Simulation summary

At the DFT-PBEsol level, Ta2WMn (No. 225) shows a Poisson's ratio (Voigt–Reuss–Hill average) of 0.316.
At the DFT-r2SCAN level, Mn2ReCdGe2 (No. 66) shows a Poisson's ratio (Voigt–Reuss–Hill average) of 0.284, an isotropic aggregate V_P of 4.651 km s⁻¹, an isotropic aggregate V_S of 2.554 km s⁻¹ and a Debye temperature derived from elastic moduli of 324.6 K.
At the DFT-PBEsol level, FrRbMnF6 (No. 216) shows a Poisson's ratio (Voigt–Reuss–Hill average) of 0.337, an isotropic aggregate V_P of 2.373 km s⁻¹, an isotropic aggregate V_S of 1.178 km s⁻¹ and a Debye temperature derived from elastic moduli of 146.9 K.
At the DFT-PBEsol level, TiPtCu4 (No. 216) shows a Poisson's ratio (Voigt–Reuss–Hill average) of 0.323.
According to DFT-r2SCAN, YAl (Pm-3m) has a Poisson's ratio (Voigt–Reuss–Hill average) of 0.253.
At the DFT-r2SCAN level, HfZrW4 (No. 216) shows a Poisson's ratio (Voigt–Reuss–Hill average) of 0.313, an isotropic aggregate V_P of 4.857 km s⁻¹, an isotropic aggregate V_S of 2.536 km s⁻¹ and a Debye temperature derived from elastic moduli of 320.3 K.
According to EAM (force field), ZrFePd4 (No. 216) has a Poisson's ratio (Voigt–Reuss–Hill average) of 0.366, an isotropic aggregate V_P of 5.341 km s⁻¹, an isotropic aggregate V_S of 2.452 km s⁻¹ and a Debye temperature derived from elastic moduli of 327.9 K.
According to DFT-HSE06, Cu6InO8 (No. 225) has a Poisson's ratio (Voigt–Reuss–Hill average) of 0.372.
At the DFT-HSE06 level, ScCoRhSn (No. 47) shows a Poisson's ratio (Voigt–Reuss–Hill average) of 0.284, an isotropic aggregate V_P of 5.144 km s⁻¹, an isotropic aggregate V_S of 2.825 km s⁻¹ and a Debye temperature derived from elastic moduli of 371.0 K.
At the DFT-PBEsol level, SrGeF6 (No. 225) shows a Poisson's ratio (Voigt–Reuss–Hill average) of 0.330.
At the DFT-r2SCAN level, Mn2VCo6Ge3 (No. 71) shows a Poisson's ratio (Voigt–Reuss–Hill average) of 0.286, an isotropic aggregate V_P of 6.279 km s⁻¹, an isotropic aggregate V_S of 3.439 km s⁻¹ and a Debye temperature derived from elastic moduli of 503.7 K.
According to DFT-PBEsol, CrPdAgAu (No. 47) has a Poisson's ratio (Voigt–Reuss–Hill average) of 0.338, an isotropic aggregate V_P of 4.312 km s⁻¹, an isotropic aggregate V_S of 2.132 km s⁻¹ and a Debye temperature derived from elastic moduli of 285.3 K.
At the DFT-PBEsol level, BaY2O4 (No. 227) shows a Poisson's ratio (Voigt–Reuss–Hill average) of 0.363, an isotropic aggregate V_P of 5.504 km s⁻¹, an isotropic aggregate V_S of 2.553 km s⁻¹ and a Debye temperature derived from elastic moduli of 331.4 K.
At the DFT-PBEsol level, LiGaSeS (No. 24) shows a Poisson's ratio (Voigt–Reuss–Hill average) of 0.311, an isotropic aggregate V_P of 4.341 km s⁻¹, an isotropic aggregate V_S of 2.273 km s⁻¹ and a Debye temperature derived from elastic moduli of 271.8 K.
According to DFT-PBEsol, CsKRb2Ca4As4 (No. 107) has a Poisson's ratio (Voigt–Reuss–Hill average) of 0.294, an isotropic aggregate V_P of 3.383 km s⁻¹, an isotropic aggregate V_S of 1.827 km s⁻¹ and a Debye temperature derived from elastic moduli of 187.1 K.
According to DFT-PBEsol, ZrCuGa (F-43m) has a Poisson's ratio (Voigt–Reuss–Hill average) of 0.279, an isotropic aggregate V_P of 5.419 km s⁻¹, an isotropic aggregate V_S of 3.002 km s⁻¹ and a Debye temperature derived from elastic moduli of 385.4 K.
At the DFT-PBEsol level, Ag2Hg6BiSbO12 (No. 148) (remark: doubtful: two programs disagree under PBEsol) shows a Poisson's ratio (Voigt–Reuss–Hill average) of 0.357, an isotropic aggregate V_S of 1.352 km s⁻¹ and a Debye temperature derived from elastic moduli of 181.4 K.
According to DFT-HSE06, Ti3AlC (No. 221) has a Poisson's ratio (Voigt–Reuss–Hill average) of 0.219, an isotropic aggregate V_P of 8.797 km s⁻¹, an isotropic aggregate V_S of 5.277 km s⁻¹ and a Debye temperature derived from elastic moduli of 716.9 K. In experiments on it, the Poisson's ratio is 0.25 (powder).
According to MACE-MPA-0 (machine-learned potential), M'-LuTaO4 (P2/c) has a Poisson's ratio (Voigt–Reuss–Hill average) of 0.311, an isotropic aggregate V_P of 4.809 km s⁻¹, an isotropic aggregate V_S of 2.521 km s⁻¹ and a Debye temperature derived from elastic moduli of 360.4 K.
At the DFT (LDA) level, Cr2Pd3Pt3 (No. 69) shows a Poisson's ratio (Voigt–Reuss–Hill average) of 0.310, an isotropic aggregate V_P of 5.184 km s⁻¹, an isotropic aggregate V_S of 2.721 km s⁻¹ and a Debye temperature derived from elastic moduli of 377.3 K.
According to DFT-r2SCAN, MnNb2Ge (Ama2) has a Poisson's ratio (Voigt–Reuss–Hill average) of 0.296, an isotropic aggregate V_P of 6.174 km s⁻¹, an isotropic aggregate V_S of 3.321 km s⁻¹ and a Debye temperature derived from elastic moduli of 447.1 K.
According to DFT-r2SCAN, pyrochlore-type Sc2Si2O7 has a Poisson's ratio (Voigt–Reuss–Hill average) of 0.245, an isotropic aggregate V_P of 10.69 km s⁻¹, an isotropic aggregate V_S of 6.214 km s⁻¹ and a Debye temperature derived from elastic moduli of 981.7 K.
According to DFT-PBEsol, HfSi (No. 225) has a Poisson's ratio (Voigt–Reuss–Hill average) of 0.347.
According to DFT-PBEsol, Sc6Sn2O (No. 225) has a Poisson's ratio (Voigt–Reuss–Hill average) of 0.322, an isotropic aggregate V_P of 5.190 km s⁻¹, an isotropic aggregate V_S of 2.659 km s⁻¹ and a Debye temperature derived from elastic moduli of 330.6 K.